First-principles data

PET-OMat-S (machine-learned potential) predicts that TaVMoO8 [P1, #1] (100% unlike-species pairs, P1 ordering) has a shear modulus (Hill average) of 53.48 GPa, a Young's modulus (Hill average) of 135.8 GPa, a highest zone-centre vibration of the computed cell of 983.5 cm⁻¹, an energy relative to the Cm order of 4.203 meV/atom, a Poisson's ratio (Hill average) of 0.270 and a longitudinal speed of sound in a polycrystal of 5.834 km/s.
DFT-LDA gives demicheleite-(Br) (BiSBr) a volume of 25.9 Å³/atom. In experiments on BiSBr (Pnma), the volume is 26.00 Å³/atom (diffraction).
r2SCAN meta-GGA predicts that GaAl5P3As3 [P3m1, #156] (at p = 4 GPa) has a volume of 20.7 Å³/atom.
PBE+D3(BJ) gives zinc-blende InP [F-43m] (-1.5% biaxial strain in the (001) plane) an energy relative to the unstrained cell of 3.168 meV/atom and a mean in-plane stress, positive in tension of -1.335 GPa.
DFT (PBEsol) predicts that wurtzite AlN [P63mc] (-1% uniaxial strain along [0001]) has a volume of 10.5 Å³/atom. As measured, unstrained AlN (P63mc) has a volume of 10.43 Å³/atom (diffraction).
DFT (PBE) predicts that Na2LiInP2 [P-4m2, #115] has a volume of 21.0 Å³/atom.
MACE-MPA-0 (machine-learned potential) predicts that B4Sb3P [P-43m, #215] has an energy of formation of 0.25 eV/atom.
MACE-MPA-0 (machine-learned potential) gives Au3PdSn4 [P-3m1, #164] (remark: without LO-TO splitting) a top optical phonon of 170 cm-1.
PET-MAD-S 1.6+D3(BJ) (machine-learned potential) gives YScInN3 [Imm2, #44] a shear modulus (Hill average) of 111.5 GPa, a Young's modulus (Hill average) of 278.4 GPa, a Poisson's ratio (Hill average) of 0.249, a longitudinal speed of sound in a polycrystal of 7.268 km/s, a transverse speed of sound in a polycrystal of 4.203 km/s and an elastic Debye temperature of 594.6 K.
RPBE gives BiRuTi2O6 [R3, #146] (at p = 5 GPa) a density of states within about 0.2 eV of the Fermi level of 0.304 states/eV per atom.
DFT (PBEsol) predicts that BiGaO3 [P63/mmc, #194] has a lowest optical phonon at the zone centre (negative if imaginary) of 51.26 cm⁻¹, a mean electronic relative permittivity of 5.986 and a long-wavelength refractive index (mean over directions) of 2.447.
DFT (PBE) gives Li2Fe3TeO8 [P63mc, #186] (at p = 4.5 GPa) (remark: doubtful) a density of states within about 0.4 eV of the Fermi level of 0.592 states/eV per atom and a largest spin moment on one atom of 3.390 μB.